Benchmark for Pr2Ni2Cd (P4/mbm)

### Lattice constant c
| source | value | notes |
|---|---|---|
| expt. | 3.809 Å | single crystal, single-crystal X-ray diffraction |
| DFT (PBE) | 3.903 Å | calculated |

### Lattice constant a
| source | value | notes |
|---|---|---|
| expt. | 7.529 Å | single crystal, single-crystal X-ray diffraction |
| DFT (PBE) | 7.517 Å | calculated |

### Volume
| source | value | notes |
|---|---|---|
| expt. | 21.60 Å³/atom | diffraction |
| DFT (PBE) | 22.06 Å³/atom | calculated |
| DFT (r2SCAN) | 21.83 Å³/atom | calculated |